| Formula | Symmetry | System | experiment | Functional | Volume [Å³/atom] |
|---|---|---|---|---|---|
| SbAl | Pmmn | - | SbAl (F-43m): volume = 28.86 Å³/atom (diffraction) | MACE-MPA-0 (machine-learned potential) | 25 |
| Ru2Pt | P-3m1 | - | - | PBEsol | 14 |
| antifluorite sodium telluride | - | under 2 GPa | Na2Te (Fm-3m) at ambient pressure: volume = 32.42 Å³/atom (diffraction) | PBEsol | 29 |
| GaBAs2 | P-4m2 | biaxial ε∥ = +2%, (001) plane | - | MS2 | 18 |
| mercuric fluoride | Fm-3m | -0.8% axial strain in the [111] direction | unstrained HgF2 (Fm-3m): volume = 14.17 Å³/atom (diffraction) | MACE-MPA-0 (machine-learned potential) | 15 |
| rock-salt NaCl | Fm-3m | - | volume = 21.99 Å³/atom (293 K, diffraction) | PW91 | 23 |
| δ′-niobium nitride | - | - | volume = 10.55 Å³/atom (diffraction) | AM05 | 10 |
| Ge2SiC | P-4m2 | -3% biaxial strain in the (001) plane | - | r2SCAN+rVV10 | 16 |
| antiperovskite InSc3N | - | - | volume = 17.60 Å³/atom (diffraction) | rev-vdW-DF2 | 18 |
| SrGaSiH | P3m1 | - | volume = 19.00 Å³/atom (diffraction) | PW91 | 19 |
| palladium ditelluride | P-3m1 | under 2 GPa | PdTe2 (P-3m1) at ambient pressure: volume = 23.90 Å³/atom (113 K, diffraction) | PET-OMAD-S (machine-learned potential) | 23 |
| 2H-tin disulfide | P-3m1 | - | - | LDA | 22 |
| α-magnesium | - | - | volume = 23.79 Å³/atom (diffraction) | PBE | 23 |
| SnCs2Br4Cl2 | I4/mmm | - | - | r2SCAN | 35 |
| In | I4/mmm | - | volume = 25.49 Å³/atom (diffraction) | PBEsol | 26 |
| NaNCO | R3m | biaxial ε∥ = -2%, (11-20) plane | unstrained NaNCO (R3m): volume = 13.93 Å³/atom (diffraction) | AM05 | 14 |